Simulation summary

Crystal, Symmetry, Case, Method, Remark, Result, expt.
indium gallium aluminum phosphide In3GaAlP5, #160, -, GGA-PBEsol, -, orientationally averaged effective hole mass (harmonic average) 0.186 m₀, -
aluminum indium gallium oxide Al2InGaO6, #164, +0.8% isotropic strain within the (0001) plane, GGA-PBE, -, "theoretical direct gap E_g,dir 2.514 eV", -
c-boron monophosphide, -, -, PET-OMAD-S+D3(BJ) (machine-learned potential), -, Vickers hardness (empirical model) 20.66 GPa; v_L (polycrystal) 10.64 km/s; polycrystalline transverse sound velocity 6.669 km/s; θ_D from the mean sound velocity 975.0 K, "Vickers hardness = 33 GPa (indentation), Debye temperature = 985 K"
RuCoSn2, P21, +1% biaxial strain in the (010) plane, GGA-PBE, -, lattice parameter along the a axis 5.172 Å; b lattice parameter 5.101 Å; cell length c 5.196 Å; density 9.628 g/cm3; mean distance to the closest neighbouring atom 2.648 Å; d_min(Ru–first shell) 2.664 Å, -
Ta-Ru-Al compound Ta3Ru8Al, #160, -, GGA-PBEsol, -, cell volume per atom 15.0 Å³ per atom, -
Ir-Ni-Co-Al compound Ir2NiCoAl8, #21, -, r²SCAN, -, density of states within about 0.4 eV of the Fermi energy 0.440 states/eV per atom, -
lead strontium titanium oxide PbSrTi2O6, #99, -, GGA-PBEsol, doubtful, orientationally averaged effective hole mass (harmonic average) 1.473 m₀, -
InGa5Te6, -, "sheet, +1.2% biaxial strain in its plane", LDA, -, ionization potential 5.13 eV, -
Ni-Pd compound Ni3Pd, #225, at 5 GPa, r²SCAN, -, total magnetic moment per atom 0.59 Bohr magnetons per atom, "Ni0.75Pd0.25 (alloy, Fm-3m) at ambient pressure: saturation moment per atom = 0.59 μB"
cadmium mercury zinc sulfide CdHg3Zn2S6, #156, -, PET-MAD-S 1.6 (machine-learned potential), -, lowest zone-center optical phonon frequency (negative if imaginary) 18.86 cm^-1, -
BeLa2Sb2Te, #187, -, HSE06@PBE, -, theoretical bandgap 1.28 eV, -
SSe7Ta4, #156, -, LDA, doubtful, density of states within about 0.4 eV of the Fermi energy 0.639 states/eV per atom, -
cesium platinum carbide Cs2PtC2, #164, -, GGA-PBE, -, cell volume per atom 30.2 Å³ per atom, volume = 28.71 Å³/atom (diffraction)
Au-Cu-Ni-Sn compound AuCuNiSn, #25, -, GGA-PBE, -, density of states within about 0.2 eV of the Fermi energy 0.421 states/eV per atom, -
tripotassium antimonide, #225, at 2 GPa, r²SCAN, -, lowest zone-center optical phonon frequency (negative if imaginary) 79.21 cm^-1, -
yttrium trialuminide, #221, at the lattice parameters of YPt3, AM05, -, density of states within about 0.2 eV of the Fermi energy 0.253 states/eV per atom; avg. Fermi velocity v_F 9.202 10⁵ m/s, -
GeSi, #160, -, r²SCAN, -, theoretical bandgap 0.70 eV, "Si0.5Ge0.5 (alloy, amorphous): optical gap = 1.45 eV (film, hydrogenated a-Si,Ge:H, about 50 at.% Ge, glow discharge, Tauc plot)"
CdZnHf4O10, Amm2, -, vdW-DF-cx, -, theoretical bandgap 3.70 eV, -
titanium hafnium nitride Ti3Hf3N8, #44, -, r²SCAN, -, ΔE_f -1.69 eV atom⁻¹, -
alpha-BiB3O6, C2, +0.75% biaxial strain in the (100) plane, GGA-PBE, -, cell volume per atom 12.5 Å³ per atom, unstrained BiB3O6 (C2): volume = 11.13 Å³/atom (diffraction)
potassium tantalum niobium oxide K3TaNb2O9, #8, -, GGA-PBE, doubtful, orientationally averaged effective hole mass (harmonic average) 1.574 m₀, -
rutile ruthenia, -, -, GGA-PBEsol, -, cell volume per atom 10.2 Å³ per atom, volume = 10.45 Å³/atom (diffraction)
zirconium(IV) oxide, #137, -, GW (G0W0 from PBE), -, theoretical bandgap 5.56 eV, band gap = 5.8 eV (tetragonal)
AlGaIn4Lu4N10, #6, -, PET-MAD-S 1.6 (machine-learned potential), -, G_H 95.75 GPa; isotropic Young's modulus in the Voigt–Reuss–Hill (VRH) scheme 246.8 GPa; Voigt-Reuss-Hill Poisson ratio ν_VRH 0.289; v_L (polycrystal) 5.784 km/s; polycrystalline transverse sound velocity 3.152 km/s; θ_D from the mean sound velocity 456.9 K, -